Computed values

We ran PBEsol on a Sn substitutional on Cu in LiOs₂CuO₆ [R32] (substituted fraction x = 1/4) and found that its density of states within about 0.4 eV of the Fermi energy is 0.599 states/eV per atom.
When a Pd substitutional on Ni (site 4 of 4) in PtNi₇ [C2/m] (14.3% Pd doping) is calculated with LDA, the density of states within about 0.4 eV of the Fermi energy is 1.567 states/eV per atom, the near-EF spin polarization is -51.30 %, the net spin magnetization integrated over the cell is 4.479 Bohr magnetons and the maximum local spin moment is 0.731 Bohr magnetons.
We ran PBEsol on RuRhAl₂ [P4/mmm] (remark: doubtful) and found that its density of states within about 0.4 eV of the Fermi energy is 0.403 states/eV per atom.
We ran PW91 on Ti₂AlSi₂Ge [C2] and found that its density of states within about 0.4 eV of the Fermi energy is 0.565 states/eV per atom and its formation energy referenced to the Fdd2 phases of TiSiGe and TiAlSi is -9.387 meV per atom.
When alpha-NiS [P63/mmc] is calculated with LDA, the density of states within about 0.4 eV of the Fermi energy is 0.690 states/eV per atom.
When a Cd substitutional on In in InH₂F [P4/mmm] (substituted fraction x = 1/8) is calculated with optB88-vdW, the density of states within about 0.4 eV of the Fermi energy is 0.068 states/eV per atom.
We ran PBEsol on a Zr substitutional on Ta (3-fold site) in TaNbN₂ [P6̄] (substituted fraction x = 1/9) and found that its density of states within about 0.4 eV of the Fermi energy is 0.108 states/eV per atom.
We ran PBE on neutral antisite Sb on the Te sublattice (next to 3 Sb) in ScSbSeTe₂ [R3m] (biaxially strained by -1% in the (0001) plane (ordered-cell indices), supercell of 35 atoms) and found that its density of states within about 0.4 eV of the Fermi energy is 0.109 states/eV per atom.
When Hg substituting for In (next to 1 As and 3 Sb) in CuPt-ordered In2AsSb [R3m] (1 in 14) is calculated with PBE, the density of states within about 0.4 eV of the Fermi energy is 0.145 states/eV per atom.
We ran SCAN on a B substitutional on C (site 1 of 6) in GeSi₃C₃Sn [Pm] (16.7% B doping) and found that its density of states within about 0.4 eV of the Fermi energy is 0.065 states/eV per atom.
We ran PBEsol+U on VRuNb2O8 [Immm] (remark: doubtful) and found that its density of states within about 0.4 eV of the Fermi energy is 0.374 states/eV per atom, its near-EF spin polarization is 50.52 % and its maximum local spin moment is 1.704 Bohr magnetons.
When a neutral Pd vacancy (8-fold site) in LaPd5 [P6/mmm] (36-atom cell) is calculated with PBEsol, the density of states within about 0.4 eV of the Fermi energy is 0.717 states/eV per atom.
When HfTi₃Si₃Ge [Pm] is calculated with LDA, the density of states within about 0.4 eV of the Fermi energy is 0.406 states/eV per atom.
We ran vdW-DF-cx on an As substitutional on Se (site 4 of 4) in Zr₂SSe₂Te [P3m1] (substituted fraction x = 1/12) (remark: doubtful) and found that its density of states within about 0.4 eV of the Fermi energy is 0.463 states/eV per atom.
When a neutral Li-on-Pd antisite in LiPd2Sb [Fm-3m] (32-atom cell) is calculated with r2SCAN, the density of states within about 0.4 eV of the Fermi energy is 0.404 states/eV per atom.
We ran LDA on a neutral Sc monovacancy in ThSc₃As₄ [Pm3̄m] (32-atom host supercell) and found that its density of states within about 0.4 eV of the Fermi energy is 0.244 states/eV per atom.
We ran PBE on a neutral Cd-on-Te antisite (next to 3 Ni and 3 Ti) in a sheet of CdNiTiTe4 (28-atom cell) and found that its density of states within about 0.4 eV of the Fermi energy is 0.807 states/eV per atom and its near-EF spin polarization is 6.08 %.
When Zr₅CuPb₃ [P6₃/mcm] is calculated with PBE, the density of states within about 0.4 eV of the Fermi energy is 0.788 states/eV per atom.
When a neutral S monovacancy in a sheet of tantalum disulphide (36-atom host supercell) is calculated with LDA, the density of states within about 0.4 eV of the Fermi energy is 0.333 states/eV per atom.
When a neutral Nb monovacancy in NbWSSe₃ [P3m1] (24-atom host supercell) is calculated with PBE, the density of states within about 0.4 eV of the Fermi energy is 0.297 states/eV per atom.
We ran PBE on body-centered cubic zirconium and found that its density of states within about 0.4 eV of the Fermi energy is 1.890 states/eV per atom, its isotropically averaged Drude plasma energy is 6.382 eV and its direction-averaged ρλ is 5.655 10⁻¹⁶ Ω m².
When O substituting for N (site 4 of 4) in YSc6N7 [R-3m] (14.3% O) is calculated with PBEsol, the density of states within about 0.4 eV of the Fermi energy is 0.136 states/eV per atom.
When HfZrNbGeO₈ [P222] is calculated with revTPSS (remark: doubtful), the density of states within about 0.4 eV of the Fermi energy is 0.221 states/eV per atom.
When a W substitutional on vanadium in TiVSi₄ [P2₁/m] (substituted fraction x = 1/4) is calculated with PBEsol, the density of states within about 0.4 eV of the Fermi energy is 0.509 states/eV per atom.
When hcp elemental lithium is calculated with LDA, the density of states within about 0.4 eV of the Fermi energy is 0.475 states/eV per atom, the isotropically averaged Drude plasma energy is 6.462 eV, the ab-plane unscreened plasma frequency is 6.379 eV, the unscreened plasma frequency along c is 6.623 eV, the direction-averaged ρλ is 9.671 10⁻¹⁶ Ω m² and the ρλ perpendicular to the c-axis is 9.804 10⁻¹⁶ Ω m². Experiment gives Li (Im-3m) a plasma energy of 6.4 eV (by fitting optical data) and a plasma energy of 6.4 eV (Drude fit to optical data).
When a Zr substitutional on Sr in CaCu5-type SrCu₅ (16.7% Zr doping) is calculated with r2SCAN+D3(BJ), the density of states within about 0.4 eV of the Fermi energy is 0.445 states/eV per atom.
We ran PBEsol on a Ni substitutional on Li in LiBC₅ [Amm2] (16.7% Ni doping) and found that its density of states within about 0.4 eV of the Fermi energy is 0.082 states/eV per atom, its near-EF spin polarization is -26.63 %, its net spin magnetization integrated over the cell is 0.564 Bohr magnetons and its maximum local spin moment is 0.415 Bohr magnetons.
We ran PBEsol on NbSiC₂ [R3m] and found that its density of states within about 0.4 eV of the Fermi energy is 0.398 states/eV per atom.
When a Ga substitutional on Ge (next to 2 Ge and 2 Si) in Ge₂Si₄C [Cm] (12.5% Ga doping) is calculated with r2SCAN, the density of states within about 0.4 eV of the Fermi energy is 0.077 states/eV per atom.
When Sc substituting for Hf in C15 HfZn2 [Fd-3m] (1 in 8) is calculated with PBEsol, the density of states within about 0.4 eV of the Fermi energy is 0.892 states/eV per atom.
We ran PBE on CaCuP [P63/mmc] and found that its density of states within about 0.4 eV of the Fermi energy is 0.118 states/eV per atom.
When a neutral Ni monovacancy in Heusler MnNi₂In (32-atom host supercell) is calculated with PBE, the density of states within about 0.4 eV of the Fermi energy is 0.664 states/eV per atom, the near-EF spin polarization is -27.35 %, the net spin magnetization integrated over the cell is 34.54 Bohr magnetons and the maximum local spin moment is 3.654 Bohr magnetons.